Calculations on oxygen (O) in P42/mnm (at a pressure of 1.5 GPa) with r²SCAN+D3(BJ) (remark: doubtful: two programs disagree under rVV10) yield a volume of 15 Å3/atom. With mBEEF, we obtain for pyrite-type SiN2 a volume of 7 Å3/atom. Calculations on KTlI2 in R-3m (at 8 GPa) with HSE06 yield a volume of 33 Å3/atom. With MACE-MPA-0+D3(BJ) (machine-learned potential), we obtain for C18H10Cl2O2Se2 in P-1 a volume of 12 Å3/atom. Experimentally, unstrained AuSn (P63/mmc) has a volume of 22.35 Å³/atom (diffraction). With PBEsol, we obtain for delta-AuSn in P63/mmc (ε_[0001] = -0.75%, uniaxial) a volume of 22 Å3/atom. With PBEsol, we obtain for Ge5Se4Te in Immm a volume of 22 Å3/atom. With HSE06, we obtain for Ti2Ag3 in Cmcm a volume of 17 Å3/atom. With PBEsol, we obtain for CrNi3As2 in Ibam a volume of 12 Å3/atom.